Simulation summary

tetragonal B2 Mg1 Mn2 (I4/mmm); HSE06 (remark: doubtful: it relaxed to a cell whose proportions differ from the given one's by over 8%); theoretical band gap 0.00 eV
trirutile MgTa2O6, -4.5% equibiaxial strain in (001), other strain components zero; DSH; theoretical band gap 5.69 eV; vs measured: unstrained MgTa2O6 (P42/mnm): band gap = 4.28 eV (absorption edge in optical transmission)
orthorhombic C2 Cl4 N3 P1 (Cmcm), under an applied pressure of 0.5 GPa; MS0 (remark: doubtful); conduction-band effective mass 4.33 m_e
orthorhombic Hf3 O1 Zn1 (Cmcm); r2SCAN; near-Fermi-level density of states (DOS, window half-width ≈ 0.2 eV) 0.515 states/eV per atom
rhombohedral Al3 Co3 Pt2 (R-3m); EAM (force field); isotropic shear modulus μ (Hill approximation) 22.26 GPa; polycrystalline Young's modulus (Hill) 63.36 GPa; second-order elastic constant C11 220.2 GPa; second-order elastic constant C12 127.6 GPa; second-order elastic constant C13 94.68 GPa; second-order elastic constant C33 176.5 GPa
Mn6NO (R-3); HSE06 (remark: not the ground state; doubtful); near-Fermi-level density of states (DOS, window half-width ≈ 0.2 eV) 0.736 states/eV per atom
rhombohedral C1 Si1 Ti1 W1 (R3m), +2.4% equibiaxial strain in (0001), other strain components zero; rSCAN; near-Fermi-level density of states (DOS, window half-width ≈ 0.2 eV) 0.653 states/eV per atom; ⟨vF⟩ 3.635 10⁵ m/s
Sr2SiO4 (I4/mmm); LDA; hole conductivity effective mass (directional harmonic mean) 1.148 m_e; isotropic shear modulus μ (Hill approximation) 94.02 GPa; polycrystalline Young's modulus (Hill) 234.4 GPa; second-order elastic constant C11 255.0 GPa; second-order elastic constant C12 101.7 GPa